Calculated properties

GeBi2Te4, sheet
functional: GGA-PBEsol
lattice parameter a: 4.260 Å
mean nearest-neighbor separation: 2.998 Å
vertical distance between the top and bottom atoms: 11.11 Å

2H-GaAs
functional: r²SCAN
bulk modulus B: 74 GPa
expt.: GaAs (cubic, F-43m): bulk modulus 75 GPa

TaScO4 in P2_1, ε_biax = +4.5% in the (100) plane, all other strains zero
functional: LDA
orientationally averaged effective hole mass (harmonic average): 1.160 m0
strain energy per atom: 62.74 meV atom⁻¹
⟨σ∥⟩ (tension positive): 18.49 GPa

NiCoPt2 in P2/m
functional: RPBE
D(E) averaged from about 0.2 eV below to about 0.2 eV above EF: 1.209 states/eV per atom
mean carrier speed at the Fermi energy: 3.020 10⁵ m/s
spin polarisation in the vicinity of the Fermi level: -69.37 %
maximum site-projected spin moment: 1.920 Bohr magnetons

CuPt2Fe in Pmmm, [010] axis strained uniaxially by -2%
functional: GGA-PBEsol
longest center-to-vertex distance in the Fe coordination polyhedron: 2.729 Å
mean transverse normal strain: 0.817 %

AlGa2In3P6 in Cm, [100] axis strained uniaxially by +1%
functional: r²SCAN
orientationally averaged effective hole mass (harmonic average): 0.235 m0
strain energy per atom: 0.875 meV atom⁻¹
uniaxial stress (tension positive): 1.323 GPa

Ni3VN in Pm-3m
functional: GGA-PBE
ρ_calc: 7.332 g/cm³
mean nearest-neighbor separation: 2.054 Å
lattice parameter a: 3.793 Å
average nearest-neighbor distance at the 2-coordinate Ni site: 1.897 Å

SrCaRu2O6 in P4/mmm, at 8 GPa
functional: GGA-PBEsol
volume per atom: 11.3 Å³/atom

Zn5MgO6 in C222, [001] axis strained uniaxially by +3%
functional: GGA-PBEsol
conduction-band effective mass: 0.17 m0

monoclinic InSe in C2/m
functional: HSE06+D3(BJ)
theoretical energy gap: 1.20 eV
expt.: InSe (phase not stated): band gap 1.2 eV (approximate)

ST12 Si
functional: Tersoff (force field)
volume per atom: 19.1 Å³/atom
expt.: Si (Fd-3m): volume 20.02 Å³/atom (298 K, diffraction)

Li8GeO6 in P6_3cm
functional: GGA-PBEsol
volume per atom: 9.4 Å³/atom
expt.: volume 9.37 Å³/atom (diffraction)

cubic CsPbF3 in Pm-3m, -1.5% biaxial strain in the (001) plane
functional: PBE+D3(BJ)
theoretical min. direct gap: 2.608 eV

La4O3S3 in P2/m, at 6 GPa
functional: GGA-PBEsol
longest center-to-vertex distance in the S coordination polyhedron: 2.960 Å
volumetric strain: -6.864 %

AlScYN3 in Imm2, [001] axis strained uniaxially by +1.2%
functional: PET-OMAD-S (machine-learned potential)
strain energy per atom: 1.890 meV atom⁻¹
uniaxial stress (tension positive): 4.358 GPa

NbRuSr2O6 in C2/m, uniaxially strained by +2% along [010], zero transverse strain
functional: GGA-PBEsol
D(E) averaged from about 0.2 eV below to about 0.2 eV above EF: 0.334 states/eV per atom
spin polarisation in the vicinity of the Fermi level: -73.49 %
maximum site-projected spin moment: 0.754 Bohr magnetons
strain energy per atom: 4.003 meV atom⁻¹
uniaxial stress (tension positive): 5.523 GPa

TiZr2HfSe8 in P-4m2
functional: GGA-PBE
formation energy per atom: -0.98 eV/atom

Sn4MoS10 in P-3m1
functional: vdW-DF-cx
theoretical energy gap: 0.00 eV

NiWO4 in P2/c, -1.5% biaxial strain in the (001) plane
functional: r²SCAN
lattice parameter a: 4.517 Å
b lattice parameter: 5.578 Å
c-axis lattice parameter: 4.976 Å
ρ_calc: 8.118 g/cm³
mean nearest-neighbor separation: 1.881 Å
minimum first-shell distance around Ni: 2.022 Å
expt.: NiWO4 (monoclinic wolframite, P2/c): a = 4.599, b = 5.664 Å (300 K, powder XRD, on the paper's own axes)

AlGaN2 in R-3m
functional: GGA-PBE
elastic constant C33: 559.0 GPa
elastic constant C44: 132.9 GPa
ν_VRH: 0.214
polycrystalline longitudinal sound velocity: 8.874 km/s
polycrystalline transverse sound velocity: 5.352 km/s
elastic-constant Debye temperature TD: 844.2 K

HfSn3O8 in C2/m, +2.4% biaxial strain in the (001) plane, other dimensions held
functional: GGA-PBEsol
theoretical energy gap: 1.41 eV

NaBiO2 in C2/c, +0.75% uniaxial strain along [001]
functional: HSE06@PBE
theoretical energy gap: 1.94 eV

ZrSi5N8 in I-4
functional: PET-OMAD-S (machine-learned potential)
volume per atom: 10.6 Å³/atom

Ga2InN3 in I-4m2, (001) biaxial strain, ε = -2%
functional: GW (G₀W₀@PBE)
theoretical energy gap: 1.47 eV